DFT results

CuNiGe₃O₈ (#8), -0.75% (100) biaxial strain / BEEF-vdW (remark: doubtful: the cell isn't fully relaxed) / magnetic moment per atom: 0.2 Bohr magnetons per atom
Fe₂Co₃Ge (#164) / DFT-LDA / magnetic moment per atom: 1.7 Bohr magnetons per atom
ScAuCo4 (F-43m) / r2SCAN meta-GGA / magnetic moment per atom: 1.1 Bohr magnetons per atom
Fr₂CuF₅ (#123) / r2SCAN meta-GGA / magnetic moment per atom: 0.2 Bohr magnetons per atom
molybdenum dioxide (#225) / PBEsol+SOC / magnetic moment per atom: 0.7 Bohr magnetons per atom
LaAuCo2 (R3m) / HSE06 hybrid DFT (remark: doubtful: it relaxed to a cell whose proportions differ from the given one's by over 8%) / magnetic moment per atom: 0.9 Bohr magnetons per atom
Mg₃NiO₄ (#221), ε_[110] = +3%, uniaxial / DD-RSH-CAM / magnetic moment per atom: 0.0 Bohr magnetons per atom
MnAl2S2Se2 (P1) / r²SCAN+rVV10 / magnetic moment per atom: 0.7 Bohr magnetons per atom
Heusler ScCo₂Sn, ε_biax = +3% in the (001) plane, all other strains zero / MS1 / magnetic moment per atom: 0.5 Bohr magnetons per atom [experiment: unstrained ScCo2Sn (Fm-3m): saturation moment per atom = 0.255 μB (at 4.2 or 5 K)]
Fe₃Sn (#71) / GGA-PBEsol / magnetic moment per atom: 1.5 Bohr magnetons per atom [experiment: Fe3Sn (P63/mmc): net moment = 1.7 μB/atom (at 2 K, by SQUID magnetometry, on a single crystal)]
YCo₂Ag (#123) / SCAN+rVV10 (remark: doubtful: it relaxed to a cell whose proportions differ from the given one's by over 8%) / magnetic moment per atom: 0.7 Bohr magnetons per atom
CaMnAs (#129) / r²SCAN+D3(BJ) / magnetic moment per atom: 1.3 Bohr magnetons per atom